First-principles data

DFT-PBEsol run on Ca4P2ClI [R-3m] finished: frequency of the lowest Γ-point optical mode (negative values denote imaginary frequencies) = 53.69 cm^-1, one-third of the trace of the high-frequency dielectric tensor = 5.997, directionally averaged long-wavelength refractive index = 2.449, birefringence (n_e − n_o) = -0.172
DFT (r2SCAN) run on MoTiSi4C6 [Pmm2] finished: enthalpy of formation = -0.14 eV atom⁻¹
DFT (r2SCAN) run on Sn6STe5 [P-3m1], pressure: 3 GPa finished: a-axis lattice constant = 4.355 Å, c-axis length = 21.30 Å, density ρ = 6.564 g/cm^3, mean NN distance = 3.062 Å, smallest first-neighbour distance of tellurium = 3.113 Å, maximum first-shell Te–neighbour separation r_max = 3.117 Å
PET-OMat-S (machine-learned potential) run on CoMnLaP2 [I-4m2] finished: atomic volume = 16.0 Å^3/atom
DFT (r2SCAN) run on AlSrO3 [Pm-3m] finished: atomic volume = 10.9 Å^3/atom
hybrid DFT (HSE06) run on MgTe [F-43m] finished: calculated band gap = 3.26 eV [experimental value: band gap = 3.4 eV (zincblende, direct, low temperature)]
DFT (r2SCAN) run on SbGa3N3As [Cm] finished: frequency of the lowest Γ-point optical mode (negative values denote imaginary frequencies) = 75.19 cm^-1
GFN1-xTB (tight binding) run on ordered Sn0.25Si0.75 [P-4m2], uniaxial [100] strain of +1.5% finished: total energy per atom referenced to zero strain = 1.375 meV/atom, uniaxial stress (tension positive) = 1.250 GPa
DFT-PBEsol run on ordered Mg0.25Hg0.5Zn0.25Se [R3m], uniaxial [0001] strain of +1.6% finished: frequency of the lowest Γ-point optical mode (negative values denote imaginary frequencies) = 20.37 cm^-1
DFT (r2SCAN) run on GaRhS [Pmn21], uniaxial [010] strain of +2% (remark: without LO-TO splitting) finished: highest Γ-point phonon frequency = 392 cm^-1
hybrid DFT (HSE06) run on orthorhombic tridymite (SiO2) [C2221], pressure: 4.5 GPa finished: calculated E_g^dir = 7.775 eV [experimental value: SiO2 (P42/mnm) at ambient pressure: optical gap = 8.75 eV (single crystal, 290 K, optical absorption threshold)]
r2SCAN+rVV10 run on TiMoZrTe6 [R3] finished: density ρ = 6.515 g/cm^3, mean NN distance = 2.790 Å, a-axis lattice constant = 6.606 Å, c-axis length = 20.25 Å, mean bond length at the Mo site for 6-fold coordination = 2.798 Å, mean bond length at the Zr site for 6-fold coordination = 2.869 Å